First-principles data

hexagonal ZrTe2 (space group P63mc, No. 186) was studied in HSE06+D3(BJ) (remark: without LO-TO splitting), where its highest zone-center phonon frequency equals 244 cm⁻¹.

tetragonal LiAgB2Te4 (space group I-4, No. 82) was studied in DD-r2SCANH, where its computed band gap equals 2.3 eV.

orthorhombic LaCo3Pd2 (space group Cmmm, No. 65) (uniaxial strain ∥ [010]: -1%) was studied in HISS, where its density of states within about 0.2 eV of the Fermi level equals 0.287 states/eV per atom, its spin polarisation near the Fermi level equals -7.96 %, its largest spin moment on one atom equals 2.265 μB, its energy relative to the unstrained cell equals 0.707 meV/atom and its uniaxial stress, positive in tension equals -1.335 GPa.

tetragonal Cs2K2AuCl3 (space group P4/mmm, No. 123) was studied in r2SCAN, where its mean electron effective mass equals 0.75 electron masses.

BaGaAlSe4 (space group P4/nbm) (+1.5% biaxial strain in the (001) plane, other dimensions held) was studied in rVV10, where its computed band gap equals 1.7 eV.

orthorhombic ZrVC (space group Cmmm, No. 65) (in the unit cell of TiVC) was studied in r2SCAN-L, where its computed band gap equals 0.0 eV.

Within HSE06, orthorhombic BaSrAlGe (space group Amm2, No. 38) is found to have a formation energy of -0.5 eV per atom.

Within r2SCAN, tetragonal Cs2GeClBr5 (space group I4mm, No. 107) (remark: doubtful) is found to have a hole mass (harmonic mean over directions) of 1.299 m_e.

roquesite (CuInS2) (under biaxial strain of -1% in the (100) plane) was studied in HSE06, where its volume equals 21 Å³ per atom. In experiments on unstrained CuInS2 (I-42d), the volume is 21.20 Å³/atom (diffraction).

tetragonal Sc2TiAlC (space group P4/mmm, No. 123) was studied in MS1, where its formation energy equals -0.6 eV per atom.

C2F6O3 (space group P-1) (at 6 GPa) was studied in HSE06+D3(BJ), where its volume equals 10 Å³ per atom. Experimentally, C2F6O3 (P-1) at ambient pressure has a volume of 12.73 Å³/atom (diffraction).

Within r2SCAN, rhombohedral Sr2CN2O (space group R-3m, No. 166) is found to have a volume of 17 Å³ per atom.

orthorhombic MnFe2Sn3 (space group Cmmm, No. 65) was studied in PBEsol, where its volume equals 17 Å³ per atom.

orthorhombic BaSr3SSe3 (space group Pmmm, No. 47) was studied in HSE06+BSE, where its refractive index at 589 nm with excitons equals 2.529.

rhombohedral InGaS2 (space group R3m, No. 160) (uniaxial strain ∥ [0001]: +1%) was studied in HSE12, where its computed band gap equals 2.4 eV.

Within r2SCAN+D3(BJ), monoclinic P2Te3 (space group C2/m, No. 12) is found to have a highest zone-centre vibration of the computed cell of 304.3 cm⁻¹.

Within PBEsol+DMFT, orthorhombic Hf4Ti4BiAsSb2 (space group Amm2, No. 38) is found to have a computed band gap of 0.0 eV.

cubic GaSbO4 (space group F-43m, No. 216) was studied in MACE-MPA-0 (machine-learned potential), where its volume equals 26 Å³ per atom.

tetragonal FePd2Cu (space group P4/mmm, No. 123) was studied in PBEsol, where its formation energy equals -0.1 eV per atom.

Within PBEsol, triclinic AlPOTeSe2 (space group P1, No. 1) is found to have a hole mass (harmonic mean over directions) of 0.822 m_e, a shear modulus (Hill average) of 14.59 GPa, a Young's modulus (Hill average) of 35.72 GPa, a highest zone-centre vibration of the computed cell of 922.8 cm⁻¹, an energy of mixing from AlPOSe3 and AlPOTe3 in the P1 structure of 9.324 meV/atom and a Poisson's ratio (Hill average) of 0.224.

monoclinic W2OF8 (space group C2/m, No. 12) was studied in r2SCAN (remark: doubtful: it includes the strain energy of another functional's geometry), where its formation energy equals -2.6 eV per atom.

Within OFR2, triclinic CsVOBrCl3 (space group P1, No. 1) (under biaxial strain of -1% in the (100) plane) is found to have a computed smallest direct gap of 1.003 eV.

orthorhombic Al2GeO5 (space group Cmcm, No. 63) was studied in PET-MAD-S 1.6+D3(BJ) (machine-learned potential), where its volume equals 10 Å³ per atom.

Within r2SCAN, orthorhombic Zn2AsN3 (space group Cmc21, No. 36) is found to have a volume of 11 Å³ per atom.

Within PBEsol, TiHf4AlC2 (space group P-6m2) (remark: without LO-TO splitting) is found to have a highest zone-center phonon frequency of 595 cm⁻¹.

TaW5 (space group Cmmm) (-3.6% uniaxial strain along [001]) was studied in HSE06, where its lowest optical phonon at the zone centre (negative if imaginary) equals 149.1 cm⁻¹.

Within r2SCAN, C15 TiCr2 (uniaxial strain ∥ [111]: +1%, transverse dimensions constant) is found to have a mean distance to the nearest neighbour of 2.554 Å, a shortest distance from Cr to its first shell of neighbours of 2.412 Å and a longest distance from Cr to its first shell of neighbours of 2.428 Å.

Within MN12-SX, cubic Laves phase TaCr2 (uniaxial strain ∥ [111]: +2%) is found to have a computed band gap of 0.0 eV.

BeCd5Se2Te4 (space group P3m1) was studied in PBEsol+D3, where its computed smallest direct gap equals 0.204 eV.

monoclinic Gd2La2ON3 (space group Pm, No. 6) was studied in PBEsol, where its lowest optical phonon at the zone centre (negative if imaginary) equals 94.27 cm⁻¹.

rhombohedral ZnCd3Te4 (space group R3m, No. 160) was studied in LDA (remark: without LO-TO splitting), where its highest zone-center phonon frequency equals 191 cm⁻¹.

orthorhombic MgGa2SiN4 (space group Pmm2, No. 25) was studied in r2SCAN, where its lowest optical phonon at the zone centre (negative if imaginary) equals 150.8 cm⁻¹, its mean lattice thermal conductivity at 300 K equals 61.22 W/(m K) and its mean lattice thermal conductivity at 300 K with a single isotope of each element equals 65.15 W/(m K).